* Bi2 Pb2 Se5 in #164: HSE06@PBE theoretical energy band gap 0.79 eV
* rock salt ZrN in #225: PBE DOS near E$_{F}$ (about ±0.2 eV) 0.327 states/eV per atom, average Fermi velocity 10.33 10⁵ m/s
* HfTa2WC4 in R3m: MACE-MPA-0 (machine-learned potential) (remark: without LO-TO splitting) highest phonon wavenumber at q = 0 (without LO–TO splitting) 675 1/cm
* Cr1 Cu1 Se1 Te1 in #156, -0.8% uniaxial strain along [0001]: PBEsol atomic volume 18.7 A^3/atom
* Ge1 O2 Zn1 in #51: r2SCAN+rVV10 hole effective mass (harmonic mean over directions) 0.940 m₀
* B2 RuAl in Pm-3m: PBEsol DOS near E$_{F}$ (about ±0.2 eV) 0.786 states/eV per atom, average Fermi velocity 5.620 10⁵ m/s, modulus of rigidity (Hill average) 113.3 GPa, aggregate Young's modulus Y (VRH) 290.0 GPa, elastic modulus C$_{11}$ 333.7 GPa, elastic modulus C$_{12}$ 161.3 GPa; vs measured: shear modulus = 106 GPa (polycrystal, experimental column of Table 8), Young's modulus = 267 GPa
* Ga2 N7 Y5 in #160: PET-OMat-S (machine-learned potential) (remark: without LO-TO splitting) highest phonon wavenumber at q = 0 (without LO–TO splitting) 624 1/cm
* rock-salt TiN in Fm-3m, +2.25% biaxial strain in the (001) plane, other dimensions held: PBE DOS near E$_{F}$ (about ±0.2 eV) 0.455 states/eV per atom, average Fermi velocity 6.631 10⁵ m/s, E(ε) − E(0) 19.14 meV per atom, ⟨σ$_{∥}$⟩ (tension positive) 13.65 GPa
* Se1 Sn1 Te1 Zn1 in #160: PBE (remark: without LO-TO splitting) highest phonon wavenumber at q = 0 (without LO–TO splitting) 214 1/cm
* Cd3 Ta1 in #221: PBE theoretical energy band gap 0.00 eV
* ordered Zr$_{0.25}$Ti$_{0.75}$O$_{2}$ in #3, +1.6% uniaxial strain along [001], other dimensions held: SCAN hole effective mass (harmonic mean over directions) 2.010 m₀
* N3 Sc2 Y1 in #164: r2SCAN+rVV10 conduction-band effective mass 0.22 m₀
* β-NiAl, -0.8% biaxial strain in the (110) plane: EAM (force field) atomic volume 11.2 A^3/atom; vs measured: unstrained NiAl (Pm-3m): volume = 11.96 Å³/atom (diffraction)
* rhombohedral MoS$_{2}$: LDA hole effective mass (harmonic mean over directions) 0.697 m₀; vs measured: MoS2 (2H, P63/mmc): hole mass = 0.8 m_e (in the basal plane, 20 K, ARPES)
* Ga4 N1 P3 in #115, +4.5% shear strain between [100] and [001]: PBE0@PBE theoretical minimum vertical band gap 1.858 eV
* Ga1 In2 S2 Te2 in #6: PBE+D3(BJ) cell length a 7.372 Å, unit-cell edge length b 4.096 Å, c-axis lattice parameter 13.13 Å, calculated density 5.191 g/cm3, mean nearest-neighbour distance 2.584 Å, angle β between the conventional lattice vectors a and c 93.43 deg
* Al4NPAs2 in I-4: GFN1-xTB (tight binding) lowest optical phonon frequency at Γ (imaginary shown as negative) 83.31 1/cm
* Ga1 N4 Sc2 Y1 in #139: LDA (remark: doubtful: it includes the strain energy of another functional's geometry) formation enthalpy -1.69 eV atom⁻¹
* Co12 Fe1 Mn3 in #123: PET-OMat-S (machine-learned potential) (remark: without LO-TO splitting) highest phonon wavenumber at q = 0 (without LO–TO splitting) 292 1/cm
* L12 TaCo$_{3}$ in #221, -1.5% biaxial strain in the (110) plane: PBEsol atomic volume 11.4 A^3/atom; vs measured: unstrained TaCo3 (Pm-3m): volume = 12.36 Å³/atom (diffraction)
* Pd1 Pt1 S2 Se2, atomically thin sheet, +1% uniaxial strain along a shortest lattice vector: PBEsol+SOC theoretical energy band gap 1.17 eV
* cubic perovskite BaSnO$_{3}$: r2SCAN theoretical energy band gap 1.55 eV; vs measured: band gap = 2.97 eV (cubic perovskite, single crystal, 300 K, STEM-EELS)
* ordered Ti$_{1.5}$Hf$_{1.5}$N$_{4}$ in #44: PBE formation enthalpy -1.42 eV atom⁻¹
* ordered AlP$_{0.75}$As$_{0.25}$ in #6: PBEsol (remark: without LO-TO splitting) highest phonon wavenumber at q = 0 (without LO–TO splitting) 428 1/cm